1. TiSiC2 (P3m1), (11-20) face, 6.5 Å film: HSEsol calculated smallest direct gap 1.648 eV
2. SiCO4 (C2221), (110) surface, 13.3 Å film: HSE06@PBE calculated smallest direct gap 5.160 eV
3. gallium sesquitelluride (Cc), (010) face, 6.4 Å film: HSE06@PBE calculated smallest direct gap 1.571 eV
4. GaAlO3 (R-3), (0001) face, 4.4 Å film: DFT-LDA calculated smallest direct gap 2.826 eV; vs observed: GaAlO3 (alloy, R-3c): band gap 6.45 eV (film, XPS energy-loss onset)
5. 3R-MoS2 (R3m), sheet, 5 layers: PBE0@PBE calculated smallest direct gap 2.639 eV
6. PbSnBr4 (C2/m), two-dimensional (2D) nanosheet, 2 layers: rev-vdW-DF2 calculated smallest direct gap 2.415 eV
7. InGaAlBSb4 (Cm), (010) face, 6.4 Å film: r²SCAN (remark: doubtful: the gap is so narrow that the bands may be crossed or inverted) calculated smallest direct gap 0.135 eV
8. In2Si2O7 (C2/m), (110) surface, 10.3 Å film: DFT-LDA calculated smallest direct gap 2.570 eV
9. Si3H, two-dimensional (2D) nanosheet, with Cl for the outermost H: HSE calculated smallest direct gap 2.364 eV
10. CaMg2Sb2 (P-3m1): GGA-PBEsol calculated smallest direct gap 1.377 eV
11. KO3Cl (Pnma): r²SCAN calculated smallest direct gap 5.980 eV; vs observed: KO3Cl (P21/m): band gap 8.0 eV (reflection and photoemission yield spectra)
12. InGaS3 (Cm), (010) face, 3.8 Å film: GGA-PBE calculated smallest direct gap 1.208 eV; vs observed: bulk InGaS3 (P61): band gap 2.73 eV (imaging spectroscopic ellipsometry)
13. MgCd2Zn3O6 (C2): HSE calculated smallest direct gap 2.049 eV
14. LiGaCl4 (C2/m), sheet, 2 layers: PBEsol+D3(BJ) calculated smallest direct gap 3.158 eV
15. aluminum orthotantalate (Pbcn), (010) face, 16.9 Å film: HSE06@PBE calculated smallest direct gap 5.261 eV
16. CuPt-ordered Ga0.5Al0.5As (R3m), (11-20) face, 4.1 Å film: HSE06@PBE calculated smallest direct gap 2.536 eV
17. cadmium monosulfide (P63mc): HSE calculated smallest direct gap 2.129 eV; vs observed: CdS (zincblende, F-43m): band gap 2.4 eV (300 K, direct)
18. 2H-germanium: HSE calculated smallest direct gap 0.389 eV
19. fergusonite YNbO4 (C2/c), (010) surface, 16.6 Å film: PBE0@PBE calculated smallest direct gap 6.175 eV; vs observed: bulk YNbO4 (C2/c): band gap 4.1 eV (powder, absorption edge and luminescence excitation)
20. ZrSiN2F2, (010)-oriented film, about 7 Å thick (on the ordered crystal's own axes), with Cl for the outermost F: HSE06@PBE calculated smallest direct gap 4.265 eV
21. ordered InSe0.5S0.5 (P3m1), two-dimensional (2D) nanosheet, 4 layers: HSE06@PBE calculated smallest direct gap 1.440 eV
22. quartz-type germanium(IV) oxide, (0001) face, 5.7 Å film: HSE06@PBE calculated smallest direct gap 3.897 eV; vs observed: bulk GeO2 (hexagonal, quartz type, P3121): band gap 6.6 eV
23. InGaAlN3 (P21), (100) face, 14.7 Å film: GGA-PBEsol calculated smallest direct gap 1.468 eV
24. ordered ZnS0.5Se0.5 (P3m1), (11-20) face, 9.6 Å film: HSE06@PBE calculated smallest direct gap 3.403 eV